Simulation summary

PET-OMAD-S (machine-learned potential) run on NbRh (space group Pmma, orthorhombic) finished: atomic volume = 15.3 Å³ per atom; vs experiment: NbRh (P4/mmm): volume = 15.38 Å³/atom (diffraction)
PBEsol run on B2Nb3 (space group P4/mbm, tetragonal) finished: atomic volume = 12.4 Å³ per atom
PBEsol run on Cr3N6NbTi2 (space group P3m1, trigonal) finished: atomic volume = 9.1 Å³ per atom
PET-OMat-S+D3(BJ) (machine-learned potential) run on ordered Mo0.25W0.75S2 (space group Imm2, orthorhombic), -0.5% [100] uniaxial strain finished: atomic volume = 17.5 Å³ per atom
SevenNet-0 (machine-learned potential) run on IrSi2 (space group Fm-3m, cubic) finished: atomic volume = 15.6 Å³ per atom
r²SCAN-L run on L12 FePd3 (space group Pm-3m) finished: atomic volume = 14.6 Å³ per atom
HSE06 run on Ag2Br4KRb5 (space group C2/m, monoclinic), -0.75% [100] uniaxial strain finished: atomic volume = 44.0 Å³ per atom
r²SCAN run on Pd2Ta (space group Immm, orthorhombic) finished: atomic volume = 15.5 Å³ per atom; vs experiment: volume = 15.36 Å³/atom (diffraction)
r²SCAN run on CNb2Si (space group P63/mmc, hexagonal), +1% (0001) biaxial strain finished: atomic volume = 14.0 Å³ per atom
PBEsol run on Ge5SSe3Te (space group R3m, rhombohedral) finished: atomic volume = 22.2 Å³ per atom
r²SCAN run on CdIrRhTi (space group F-43m, cubic) finished: atomic volume = 15.4 Å³ per atom
PBEsol run on Cs3O4RbRh (space group Cm, monoclinic) finished: atomic volume = 23.0 Å³ per atom
GFN1-xTB (tight binding) run on AlGa4InN6 (space group Cmmm, orthorhombic), +1.6% [001] uniaxial strain finished: atomic volume = 11.5 Å³ per atom
GFN1-xTB (tight binding) run on anatase O2Ti (space group I41/amd, tetragonal), -1% [100] uniaxial strain finished: atomic volume = 10.2 Å³ per atom; vs experiment: unstrained O2Ti (I41/amd): volume = 11.35 Å³/atom (298 K, diffraction)
r²SCAN run on Au7Ni (space group I4/mmm, tetragonal) finished: atomic volume = 16.7 Å³ per atom
PET-OMat-S (machine-learned potential) run on Ti3Cr3C4 (space group P3m1) finished: atomic volume = 11.0 Å³ per atom
r²SCAN run on AgCa2CuLa2Pd2 (space group Cm, monoclinic), pressure: 1 GPa finished: atomic volume = 24.9 Å³ per atom
PET-MAD-S 1.6 (machine-learned potential) run on Ir5W (space group Amm2, orthorhombic), +2.4% (100) biaxial strain finished: atomic volume = 15.1 Å³ per atom
SevenNet-0+D3(BJ) (machine-learned potential) run on AgCdCO3H (space group P-6m2, hexagonal) finished: atomic volume = 12.6 Å³ per atom
PBEsol run on AgIn5 (space group I4/mcm, tetragonal) finished: atomic volume = 24.2 Å³ per atom
PET-OMat-S (machine-learned potential) run on FeRh4 (space group R-3m, rhombohedral), pressure: 8 GPa finished: atomic volume = 13.0 Å³ per atom
r²SCAN run on AlB3Sb4 (space group R3m, rhombohedral) finished: atomic volume = 20.8 Å³ per atom
PBEsol run on AuBi (space group P63/mmc) finished: atomic volume = 25.0 Å³ per atom
rev-vdW-DF2 run on AsNiZr (space group Cmcm, orthorhombic), +1.6% (001) biaxial strain finished: atomic volume = 17.0 Å³ per atom
LDA run on Sr8AuN4 (space group R-3m) finished: atomic volume = 26.2 Å³ per atom
r²SCAN run on CoCuO3 (space group C2/m, monoclinic) finished: atomic volume = 9.6 Å³ per atom
HSEsol run on Hf3TaBi2As2 (space group P3m1) finished: atomic volume = 21.2 Å³ per atom
PBEsol run on MoO4Zn2 (space group C2/c, monoclinic) finished: atomic volume = 13.1 Å³ per atom
r²SCAN run on CuAgAl2Te4 (space group C2) finished: atomic volume = 29.0 Å³ per atom
PBEsol run on Li2SeTa2Te3 (space group P3m1, trigonal), pressure: 2 GPa finished: atomic volume = 20.2 Å³ per atom
vdW-DF3-opt2 run on GeSb4Se7 (space group P-3m1, trigonal), pressure: 8 GPa finished: atomic volume = 22.9 Å³ per atom
PBEsol run on Ni3AgCu2In2 (space group R3m) finished: atomic volume = 13.7 Å³ per atom